Task: estimate the EAM (force field) result for Ni2CuAl4 (R3m) (remark: doubtful: it relaxed to a cell whose proportions differ from the given one's by over 8%).
Answer: volume 14.4 Å³/atom

Q: What does MACE-MPA-0 (machine-learned potential) give for Ca2CdAsBi (Cmc21)?
A: The volume is 28.4 Å³/atom.

Task: estimate the HSE result for ordered Zn0.125Cd0.875Se0.125Te0.875 (Pmm2).
Answer: volume 33.7 Å³/atom

Q: What does GGA-PBEsol give for ordered Ba0.5Sr1.5Mg2Bi2S (Amm2)?
A: The volume is 29.3 Å³/atom.

Task: estimate the PET-MAD-S 1.6+D3(BJ) (machine-learned potential) result for trigonal Se (P3121).
Answer: volume 27.5 Å³/atom
As measured, it has a volume of 27.26 Å³/atom (diffraction).

Task: estimate the WC result for Co7Rh (Fm-3m).
Answer: volume 11.1 Å³/atom

Q: What does MACE-MPA-0 (machine-learned potential) give for InGaP2 (P3m1) (-3% biaxial strain in the (0001) plane)?
A: The volume is 22.9 Å³/atom.

Task: estimate the HISS result for Co3PtAl2 (Cm) (remark: doubtful).
Answer: volume 13.4 Å³/atom

Q: What does HISS give for Y3CuSe6 (P-1) (+1% uniaxial strain along [001])?
A: The volume is 25.3 Å³/atom.

Task: estimate the PET-OMat-S (machine-learned potential) result for inverse trirutile V2WO6 (-0.75% uniaxial strain along [100]).
Answer: volume 11.2 Å³/atom
When unstrained V2WO6 (P42/mnm) is measured, the volume is 10.55 Å³/atom (diffraction).

Task: estimate the GGA-PBEsol result for Al2Cu6CoRu3 (Cm) (+1.5% uniaxial strain along [010]).
Answer: volume 12.3 Å³/atom

Task: estimate the r²SCAN result for HfMoZr2Si4 (Pmmm).
Answer: volume 16.9 Å³/atom

Task: estimate the N12 result for SnTi2 (P63/mmc) (+2.4% biaxial strain in the (10-10) plane).
Answer: volume 18.3 Å³/atom
Measurements on unstrained SnTi2 (P63/mmc) find a volume of 17.81 Å³/atom (diffraction).

Task: estimate the PET-OMAD-S (machine-learned potential) result for Bi3Pd8Sr4Sb (Fmm2) (-1.5% biaxial strain in the (010) plane).
Answer: volume 23.3 Å³/atom

Task: estimate the r²SCAN result for RuNb11 (Immm).
Answer: volume 17.5 Å³/atom

Q: What does EAM (force field) give for PtFe7 (Cmmm)?
A: The volume is 11.8 Å³/atom.